Simulation summary

Compound; Symmetry; System; Method; Remark; Volume [Å³/atom]; lab value
CaZrTe3; P63/mmc, hexagonal; -; PBE; -; 32.7; -
Fe2O3; R-3c; -; LDA; not the ground state; 8.2; Fe2O3 (C2/c): volume 10.07 Å³/atom (293 K, diffraction)
ScAl2InO6; R3; -; r2SCAN; -; 10.0; -
vacancy-ordered double perovskite Rb2TeCl6; Fm-3m; -; revPBE+D3(BJ); -; 30.6; volume 29.66 Å³/atom (diffraction)
hexagonal WSi2; P6222, hexagonal; -; MACE-MPA-0+D3(BJ) (machine-learned potential); -; 13.1; WSi2 (I4/mmm): volume 13.48 Å³/atom (diffraction)
perovskite RbMnF3; -; -; PBEsol; -; 14.9; -
TaHfSi2; P21/m; -; PBEsol; -; 15.8; -
YSc3AlInN6; Pmm2, orthorhombic; +1.6% uniaxial strain along [100]; MACE-MPA-0 (machine-learned potential); -; 11.9; -
ZrTi3O8; C222, orthorhombic; -; r2SCAN+rVV10; -; 12.1; -
Tl3AsSe2S; Cm, monoclinic; -1.6% uniaxial strain along [001]; PBE; -; 30.9; -
InAlPSb; Pmm2, orthorhombic; -; LAK; -; 28.4; -
In3AlN4; P3m1, trigonal; -; GFN1-xTB (tight binding); -; 16.1; -